DFT results

| Compound | Symmetry | Case | Method | Remark | Result | lab value |
|---|---|---|---|---|---|---|
| InAlO3 | R3c | +2% biaxial strain in the (0001) plane, other dimensions held | DFT-PBEsol | - | conduction-band effective mass 0.26 m_0 | - |
| Pb3HfNb2O9 | Cmmm | on the lattice of Pb3HfTi2O9 | DFT (LDA) | - | theoretical VBM–CBM gap 0.00 eV | - |
| HfTaN2 | Pmmn, #59 | - | DFT-PBE | - | mass density 14.39 g cm⁻³; avg. NN distance rNN 2.228 angstrom; lattice parameter a 3.051 angstrom; cell length b 5.526 angstrom; lattice parameter c 5.303 angstrom; mean distance d_avg of the 6 nearest atoms from the Ta site 2.220 angstrom | - |
| TiPb2S4Se2 | P-3m1, #164 | - | r²SCAN+rVV10 | doubtful: it includes the strain energy of another functional's geometry | E_f -0.52 eV atom⁻¹ | - |
| zinc blende magnesium selenide | - | - | GW (G0W0 from PBE) | - | theoretical VBM–CBM gap 4.16 eV | band gap 4.0 eV (zincblende) |
| carbon | - | sheet, -2% in-plane uniaxial strain perpendicular to the shortest lattice vector | DFT-PBE | - | frequency of the lowest Γ-point optical mode (negative values denote imaginary frequencies) 868.8 cm-1 | - |
| ZrSnGeSi3N8 | R3m, #160 | ε_[0001] = +1.2%, uniaxial | DFT-r2SCAN | - | theoretical VBM–CBM gap 1.29 eV | - |
| C2Si5 | R3m, #160 | - | PET-OMAD-S (machine-learned potential) | - | E_f 0.58 eV atom⁻¹ | - |
| Li2RuAl | F-43m, #216 | - | DFT-PBEsol | - | E_f -0.11 eV atom⁻¹ | - |
| Zr3WGe3Si5 | P2, #3 | - | DFT-PBEsol | doubtful: it includes the strain energy of another functional's geometry | E_f -0.52 eV atom⁻¹ | - |
| Mg14ZnIn | Amm2 | - | PET-OMat-S (machine-learned potential) | - | frequency of the lowest Γ-point optical mode (negative values denote imaginary frequencies) 58.18 cm-1 | - |
| LiAsSe2 | C2/m, #12 | - | DFT-r2SCAN | - | minimum pair distance r_min around Li sites 2.768 angstrom | - |
| PbGe2ZrTe5 | P3m1 | - | rev-vdW-DF2 | - | mass density 6.579 g cm⁻³; avg. NN distance rNN 2.891 angstrom; lattice parameter a 4.126 angstrom; lattice parameter c 18.52 angstrom; mean distance d_avg of the 6 nearest atoms from the Zr site 2.947 angstrom | - |
| ordered Ba0.5Sr0.5F2 | P4/mmm, #123 | - | PBE+D3(BJ) | - | atomic volume 18.6 A^3/atom | - |
| LuNbSe4 | - | sheet | DFT-PBE | - | work function Φ 5.68 eV | - |
| zinc blende cadmium sulfide | F-43m, #216 | +0.75% biaxial strain parallel to (110) | PET-OMat-S (machine-learned potential) | - | atomic volume 26.4 A^3/atom | unstrained CdS (F-43m): volume 24.81 Å³/atom (diffraction) |
| PbSnO2 | - | sheet, +2% in-plane uniaxial strain perpendicular to the shortest lattice vector | DFT-PBE | - | ΔE vs. the undeformed cell 0.421 meV per atom; uniaxial stress (tension positive) 0.171 N/m | - |
| ReRu | R-3m | - | optB86b-vdW | doubtful: it includes the strain energy of another functional's geometry | total energy with respect to the P3m1 structure 113.4 meV per atom | - |
| ScMn2Sb2 | P-3m1, #164 | - | PET-OMat-S (machine-learned potential) | without LO-TO splitting | ω_max(Γ) 208 cm-1 | - |
| ideal β-cristobalite germanium dioxide | - | - | HSEsol | - | theoretical lowest direct band-gap energy E_dir 4.564 eV | GeO2 (rutile, P42/mnm): band gap 4.68 eV (10 K, optical absorption) |
| K4CuMnF8 | P4/mmm, #123 | - | PBE+U | - | maximum local spin moment 4.650 Bohr magnetons | - |
| YSc3InN5 | Cm, #8 | -1% biaxial strain parallel to (010) | DFT-PBEsol | - | atomic volume 11.9 A^3/atom | - |
| 3C-SiC | F-43m | - | Vashishta (force field) | - | total energy with respect to the P3m1 structure -9.69 meV per atom | - |
| silica | Fd-3m, #227 | -0.5% biaxial strain parallel to (111) | Tersoff (force field) | - | ΔE vs. the undeformed cell 0.501 meV per atom; avg. in-plane stress (+ = tension) -0.878 GPa | - |